First-principles data

neodymium dititanate (Nd2Ti2O7) (Fd-3m) was studied in r²SCAN, where its mean atomic volume equals 12.5 Å^3/atom. Experimentally, Nd2Ti2O7 (P21) has a volume of 12.26 Å³/atom (293 K, diffraction). Within r²SCAN, CoNiSn3 (Pnnm) is found to have a mean atomic volume of 18.5 Å^3/atom. Ba2Sc2O5 (Cmmm) was studied in r²SCAN, where its mean atomic volume equals 15.6 Å^3/atom. NaCa11Mg32Rh16 (P4mm) was studied in r²SCAN, where its mean atomic volume equals 19.7 Å^3/atom. Within r²SCAN, SrNb3F9 (P-1) is found to have a mean atomic volume of 14.7 Å^3/atom. GaNb3O9 (Pc) was studied in r²SCAN, where its mean atomic volume equals 11.7 Å^3/atom. aluminium monotelluride (AlTe) (P63/mmc) was studied in HSE06+D3, where its mean atomic volume equals 29.5 Å^3/atom. Co5Ga4Bi2 (C2/m) was studied in r²SCAN, where its mean atomic volume equals 15.9 Å^3/atom. bismuth orthoarsenate (BiAsO4) (I41/amd) was studied in HSE06, where its mean atomic volume equals 14.2 Å^3/atom. In experiments on BiAsO4 (P21/c), the volume is 13.35 Å³/atom (diffraction). Li2VF6 (P2/m) was studied in r2SCAN+rVV10, where its mean atomic volume equals 10.6 Å^3/atom. Sc9Sb3N8 (P-3m1) was studied in GGA-PBEsol, where its mean atomic volume equals 13.9 Å^3/atom. Cu2GaO4 (I41/amd) was studied in r²SCAN, where its mean atomic volume equals 10.1 Å^3/atom. Within rev-vdW-DF2, CaIrSn2 (Cmcm) is found to have a mean atomic volume of 24.6 Å^3/atom. Within OFR2, Ti3NbMo2Ga5Ge7 (C2) is found to have a mean atomic volume of 15.4 Å^3/atom. Within r2SCAN+rVV10, ordered CuTe0.75S0.25 (I-42m) is found to have a mean atomic volume of 22.4 Å^3/atom. Within r²SCAN, LiPd2Al (I4/mmm) is found to have a mean atomic volume of 13.4 Å^3/atom. Within r²SCAN, Fe2CoPb (Cmcm) is found to have a mean atomic volume of 15.3 Å^3/atom. Within r2SCAN+rVV10, AuSn2Se4 (R-3m) is found to have a mean atomic volume of 24.0 Å^3/atom. La4Ir11 (C2/m) was studied in r²SCAN, where its mean atomic volume equals 18.8 Å^3/atom. Within r²SCAN, Nd5CSe4 (C2/m) is found to have a mean atomic volume of 25.3 Å^3/atom. Within r²SCAN, nickel pernitride (NiN2) (Pnnm) is found to have a mean atomic volume of 8.1 Å^3/atom. V14Mo14O76Se (R3) was studied in r2SCAN+rVV10, where its mean atomic volume equals 13.8 Å^3/atom. ordered IrGe0.5Si0.5 (P21) was studied in r²SCAN, where its mean atomic volume equals 13.9 Å^3/atom. Within r2SCANh, Zn12Sn12As6P17N (P1) is found to have a mean atomic volume of 22.7 Å^3/atom.